LDA predicts that Nb2Mo2SSe7 in P3m1 (+1% biaxial strain in the (0001) plane) (remark: doubtful) has an electronic density of states near the Fermi level (within about 0.4 eV) of 0.385 states/eV per atom.
LDA predicts that Cd2AsI in R-3m has a stiffness matrix element C13 of 37.89 GPa, a stiffness matrix element C33 of 79.07 GPa, a stiffness matrix element C44 of 16.70 GPa, a Poisson's ratio (Voigt–Reuss–Hill average) of 0.339, a longitudinal sound velocity v_l (polycrystalline) of 3.364 km/s and a v_t (polycrystal) of 1.660 km/s.
PBE+D3(BJ) predicts that CuBiBr2I2 in P2/m (at 6 GPa) has a volume of 27 Å^3/atom.
PBE+U predicts that Sr2GdSb2As2 in Fdd2 has a largest local spin magnetic moment μ_spin of 6.920 Bohr magnetons.
rev-vdW-DF2 predicts that CrCl6 in Im-3m (on the lattice of MoCl6) (remark: doubtful: the smearing may have much effect on the result) has a largest local spin magnetic moment μ_spin of 0.220 Bohr magnetons.
GGA-PBEsol gives YSc6InN8 in C2/m (+3% biaxial strain in the (001) plane) a calculated band-gap energy of 0.3 eV.
GGA-PBE gives Pb3SnTi2O9 in Pmm2 (remark: doubtful) an orientationally averaged effective hole mass (harmonic average) of 0.658 m₀.
LDA predicts that TiNiGa in P-62m (remark: doubtful: it includes the strain energy of another functional's geometry) has a ΔE_f of -0.6 eV atom⁻¹.
GLLB-SC gives a sheet of Hf3S4Se2 (+0.75% biaxial strain in its plane) a calculated band-gap energy of 2.1 eV.
r2SCAN+D3(BJ) predicts that ordered ZrS0.25Se1.75 in Pm has a crystal density of 5.215 g/cm3, a ⟨d_NN⟩ of 2.656 Å, a lattice parameter a of 6.529 Å, a b of 3.771 Å, a length of lattice vector c of 12.28 Å and a conventional unit cell angle β of 90.03 degrees.
PBE+D3 gives rutile germania a volume of 10 Å^3/atom. Experiment gives it a volume of 9.23 Å³/atom (diffraction).
PET-OMat-S (machine-learned potential) gives Li2Zn4PtNi in R-3m an isotropic shear modulus μ (Hill approximation) of 32.26 GPa, a Young's modulus (Voigt–Reuss–Hill average) of 86.98 GPa, a stiffness matrix element C11 of 166.6 GPa, a stiffness matrix element C12 of 67.75 GPa, a stiffness matrix element C13 of 49.74 GPa and a stiffness matrix element C33 of 191.6 GPa.
GGA-PBE gives sinoite (disilicon dinitride oxide) (+3% biaxial strain in the (010) plane) an electron effective mass of 0.44 m₀.
r2SCAN+rVV10 gives HfMoSe5 in I4mm (remark: doubtful: it includes the strain energy of another functional's geometry) a ΔE_f of -0.3 eV atom⁻¹.
LDA predicts that LiAgAu2Br8 in P-1 (remark: doubtful: the gap is so narrow that the bands may be inverted) has an orientationally averaged effective hole mass (harmonic average) of 1.638 m₀.
LDA gives B27-titanium monoboride (-0.5% biaxial strain in the (001) plane) an electronic density of states near the Fermi level (within about 0.2 eV) of 0.503 states/eV per atom, an energy difference ΔE with respect to the unstrained lattice of 1.253 meV/atom and an average of the two in-plane principal stresses (tension taken as positive) of -2.915 GPa.
GGA-PBE predicts that HfZr2VS8 in P-4m2 has a crystal density of 4.676 g/cm3, a ⟨d_NN⟩ of 2.524 Å, a lattice parameter a of 4.342 Å, a length of lattice vector c of 12.59 Å and an average V-site bond length (4 nearest neighbors) of 2.478 Å.
GGA-PBE predicts that ordered Si2.5Ge1.5C in I-4m2 (+3% biaxial strain in the (001) plane) has a lattice parameter a of 3.678 Å, a length of lattice vector c of 25.44 Å, a crystal density of 3.690 g/cm3, a ⟨d_NN⟩ of 2.189 Å, a shortest Si–neighbor distance in the first coordination shell of 2.081 Å and a first-shell Si bond distance (max.) of 2.348 Å.
rev-vdW-DF2 gives AlB3N2P2 in P-6m2 (on the lattice of GaB3N2P2) a ⟨d_NN⟩ of 1.779 Å and an average Al-site bond length (3 nearest neighbors) of 1.779 Å.
GGA-PBEsol gives Ag2PdPbO4 in I-4m2 (on the lattice of Ag2PdSnO4) an electronic density of states near the Fermi level (within about 0.2 eV) of 0.420 states/eV per atom.
GGA-PBE predicts that HfMnP in P4/nmm has a calculated band-gap energy of 0.0 eV.
revTPSS predicts that Pt4TiSi3 in Pm has an electronic density of states near the Fermi level (within about 0.2 eV) of 0.343 states/eV per atom.
AM05 gives Ag2In in P63/mmc (at 6 GPa) a volume of 18 Å^3/atom.
PET-OMAD-S (machine-learned potential) predicts that Li2CdSiO4 in C2/m (+1.2% biaxial strain in the (001) plane) has an energy difference ΔE with respect to the unstrained lattice of 1.866 meV/atom and an average of the two in-plane principal stresses (tension taken as positive) of 2.527 GPa.